DFT results

Q: What does HSE06 give for potassium biselenite (KHSeO3) (P-1)?
A: The computed Eg (direct) is 5.953 eV.

Q: What does GW (G0W0@r2SCAN) give for bismuth disulfide (BiS2) (C2/m) (+1.6% [001] uniaxial strain, lateral dimensions fixed)?
A: The computed Eg (direct) is 1.906 eV.

Task: estimate the r2SCAN+D3(BJ) result for CFN (I4mm) (pressure: 2 GPa).
Answer: computed Eg (direct) 6.750 eV

Task: estimate the r2SCAN result for CdHg2MgSe4 (P3m1) (-3% biaxial strain in (0001), no Poisson relaxation) (remark: doubtful: the gap is so narrow that the bands may be crossed or inverted).
Answer: computed Eg (direct) 0.137 eV

Q: What does LDA give for MgHfN2 (P3m1) (-1% biaxial strain in the (11-20) plane)?
A: The computed Eg (direct) is 3.153 eV.

Q: What does HSE06 give for GeMg2S4 (P-3m1)?
A: The computed Eg (direct) is 2.863 eV and the hole effective mass (harmonic mean over directions) is 2.182 mₑ.

Experiment gives ZnSnO3 (R-3) an optical gap of 3.7 eV (at an unstated temperature, by optical absorption).
Q: What does HSE06 give for ilmenite-type zinc tin trioxide?
A: The computed Eg (direct) is 3.447 eV.

Q: What does DD-PBE0 give for C18H10Cl2 (P-1) (at 2 GPa)?
A: The computed Eg (direct) is 2.219 eV.

Q: What does PBEsol give for In2GeS5 (P1)?
A: The computed Eg (direct) is 1.527 eV.

Q: What does WC give for BaHMgSb (P4/nmm)?
A: The computed Eg (direct) is 0.852 eV.

Q: What does DD-RSH-CAM give for cesium hexaiodotellurate (Cs2TeI6) (Fm-3m)?
A: The computed Eg (direct) is 2.758 eV.

Q: What does HSE06 give for Cl6KNaSr2 (R3)?
A: The computed Eg (direct) is 6.668 eV.

Q: What does HSE06 give for LaO8Ta2Y (P2)?
A: The computed Eg (direct) is 5.835 eV.

Q: What does HSE06 give for AlGaK4Li2P4 (I222) (pressure: 6 GPa)?
A: The computed Eg (direct) is 2.818 eV and the hole effective mass (harmonic mean over directions) is 0.902 mₑ.

Q: What does evGW0@PBEsol give for LaOS (Cmce)?
A: The computed Eg (direct) is 4.028 eV and the median ħω of optical transitions is 9.751 eV.

Q: What does HSE06+D3(BJ) give for Bi5S4SbTe5 (P3m1)?
A: The computed Eg (direct) is 0.601 eV.

Task: estimate the MS-B86bl result for Al4N3P (Cm).
Answer: computed Eg (direct) 0.660 eV

Q: What does r2SCANh give for MgSe2Te2Zn3 (Pmm2)?
A: The computed Eg (direct) is 2.293 eV.

Q: What does HSE06+D3(BJ) give for In2Se5 (Cc) (-2% uniaxial strain along [100])?
A: The computed Eg (direct) is 2.084 eV.

Q: What does rev-vdW-DF2 give for trichloroborane (BCl3) (P63/m) (pressure: 8 GPa)?
A: The computed Eg (direct) is 3.913 eV.

Task: estimate the HSE06 result for Sr2PdO3 (Immm).
Answer: computed Eg (direct) 2.266 eV

Task: estimate the LDA result for C20H14S2 (P21/c).
Answer: computed Eg (direct) 1.208 eV

Task: estimate the B3PW91 result for CCl3F3Si (C2/m).
Answer: computed Eg (direct) 8.169 eV

Q: What does GW (G0W0@HSE06) give for Ag4C4N4STe3 (Pm)?
A: The computed Eg (direct) is 3.262 eV and the median ħω of optical transitions is 7.116 eV.

Task: estimate the SCAN0 result for GaIn5As3Sb3 (Pmm2) (remark: doubtful).
Answer: computed Eg (direct) 0.405 eV

When GeS (Pnma) is measured, the smallest direct gap is 1.7 eV (single crystal, 20 K, photoreflectance).
Q: What does LDA give for orthorhombic GeS (Pnma) (remark: doubtful: it relaxed to a cell whose proportions differ from the given one's by over 8%)?
A: The computed Eg (direct) is 0.951 eV.

Task: estimate the PBEsol result for beta-cesium tin tribromide.
Answer: computed Eg (direct) 0.427 eV

As measured, N2OTaY (alloy, Pnma) has a band gap of 2.1 eV (diffuse reflectance).
Q: What does PBEsol give for N2OTaY (Pmc21)?
A: The computed Eg (direct) is 2.579 eV.

Task: estimate the PBEsol result for lutetium trifluoride (LuF3) (Pmmn) (lattice fixed to that of LaF3).
Answer: computed Eg (direct) 5.615 eV

Task: estimate the rSCAN result for As5B2Ga3 (Imm2).
Answer: computed Eg (direct) 0.953 eV

In the lab, Kr (solid, Fm-3m) shows a band gap of 11.6 eV (single crystal).
Q: What does B3LYP give for krypton (Kr) (Fm-3m)?
A: The computed Eg (direct) is 8.817 eV.

Task: estimate the HSE06 result for lithium ytterbium sulfide (LiYbS2) (R-3m) (remark: 4f levels left out).
Answer: computed Eg (direct) 4.206 eV and hole effective mass (harmonic mean over directions) 0.792 mₑ